Within r2SCAN meta-GGA, a neutral hydrogen interstitial in LiSrCrF6 (space group P312) (27-atom cell) (remark: doubtful: two programs disagree under PBEsol) is found to have a largest spin moment on one atom of 3.693 μB.

Within DFT-LDA, the (100) facet of NpPd2Ge2 (space group I4/mmm) (6.2 Å film) (remark: doubtful: the result may have an error that comes from the set-up or the analysis) is found to have a largest spin moment on one atom of 3.808 μB.

Within r2SCAN meta-GGA, Cs2MnSnTe4 (space group P-1) is found to have a largest spin moment on one atom of 4.505 μB.

The (010) facet of double perovskite La2CoPtO6 (5.8 Å film) was studied in HSE06 hybrid DFT, where its largest spin moment on one atom equals 2.910 μB.

A tantalum-for-molybdenum substitution in wolframite-type NiMoO4 (1 in 4) was studied in r2SCAN meta-GGA, where its largest spin moment on one atom equals 1.579 μB.

Within HSE06 hybrid DFT, the (11-20) surface of Mn2SnF6 (space group P-31m) (8.3 Å film) is found to have a largest spin moment on one atom of 4.427 μB.

Ba8Sr4O11N (space group C2) was studied in TASK, where its largest spin moment on one atom equals 0.627 μB.

A neutral missing fluorine atom (site 2 of 3) in CrOF3 (space group P4_1) (40-atom cell) was studied in r2SCAN meta-GGA (remark: doubtful: two programs disagree under PBEsol), where its largest spin moment on one atom equals 1.628 μB.

The (010) facet of MnOF2 (space group P2_1/c) (12.3 Å film) was studied in HSE06 hybrid DFT, where its largest spin moment on one atom equals 4.127 μB.

SrCoAsO6 (space group P312) was studied in DFT (PBEsol), where its largest spin moment on one atom equals 1.156 μB.

BaAgNiF6 (space group C2) was studied in DFT-LDA, where its largest spin moment on one atom equals 1.030 μB.

A zirconium-for-aluminum substitution (site 2 of 2) in CaAl2O4 (space group P2_1/m) (1 in 8) was studied in r²SCAN+D3(BJ)-ATM (remark: doubtful: differences from other cells or methods may come from unequal k-meshes, smearings or other settings), where its largest spin moment on one atom equals 0.326 μB.

Within DFT (PBEsol), the (110) facet of Hf4ZrCo5 (space group P4/mmm) (6.6 Å film) is found to have a largest spin moment on one atom of 0.327 μB.

The (10-10) facet of RbVBr3 (space group P6_3/mmc) (19.0 Å film) was studied in HSE06 hybrid DFT, where its largest spin moment on one atom equals 2.675 μB.

Within SOGGA11, Cu3V2O8 (space group P21/c) (remark: not the ground state; doubtful: the moment doesn't fit the electron count, so bands are partly filled on this k-mesh) is found to have a largest spin moment on one atom of 0.601 μB.

Within DFT-LDA, a two-dimensional crystal of PbMn2I6 (space group C2/m) (1 layer) is found to have a largest spin moment on one atom of 4.312 μB.

Within r²SCAN+rVV10, FeC6N6H8O2 (space group C2/m) is found to have a largest spin moment on one atom of 3.588 μB.

Within r2SCAN meta-GGA, Na3VF6 (space group P21/c) is found to have a largest spin moment on one atom of 1.642 μB.

C substituting for O in scheelite-type LuVO4 (space group I41/a) (1 in 16) was studied in WC (remark: doubtful: differences from other cells or methods may come from unequal k-meshes, smearings or other settings), where its largest spin moment on one atom equals 1.024 μB.

Within r2SCAN meta-GGA, Ba2MnS3 (space group Pnma) (remark: not the ground state) is found to have a largest spin moment on one atom of 4.296 μB. When it is measured, the ordered moment is 3.38 μB (orthorhombic Pnma, single crystal, for Mn, 4 K, single-crystal neutron diffraction).

Fr3FeF6 (space group Fm-3m) was studied in r2SCAN meta-GGA, where its largest spin moment on one atom equals 4.174 μB.

Within r²SCAN-L, YZnFeO6 (space group P312) is found to have a largest spin moment on one atom of 2.180 μB.

Within DFT (PBEsol), the (010) facet of Ag2Cr2SiS6 (space group C2/m) (10.2 Å film) (remark: not the ground state) is found to have a largest spin moment on one atom of 2.688 μB.

Within DFT (PBEsol), the (11-20) facet of RbCrSe2 (space group R3m) (7.6 Å film) is found to have a largest spin moment on one atom of 3.067 μB.

Within HISS, the (110) surface of UTi2O6 (space group C2/m) (3.4 Å film) is found to have a largest spin moment on one atom of 1.622 μB.

Within revTPSS, a two-dimensional crystal of CrAlSe3 (space group P2_1/m) (2 layers) is found to have a largest spin moment on one atom of 3.021 μB.

Within DSH, Sn substituting for P in Sr3Ca3As4P2 (space group P-62m) (1 in 6) is found to have a largest spin moment on one atom of 0.190 μB.

Pd2NiF8 (space group C2/m) was studied in HISS (remark: not the ground state), where its largest spin moment on one atom equals 1.786 μB.

Within mTASK, UVMoO6 (space group Cm) is found to have a largest spin moment on one atom of 1.867 μB.

The (10-10) facet of CuAuO2 (space group P6_3/mmc) (7.7 Å film) was studied in HISS, where its largest spin moment on one atom equals 0.521 μB.

Within r2SCAN meta-GGA, MgSc2VO6 (space group P1) is found to have a largest spin moment on one atom of 0.813 μB.

The (010) facet of Gd2Si2O7 (space group P2_1/c) (16.5 Å film) was studied in HSE06 hybrid DFT, where its largest spin moment on one atom equals 6.928 μB.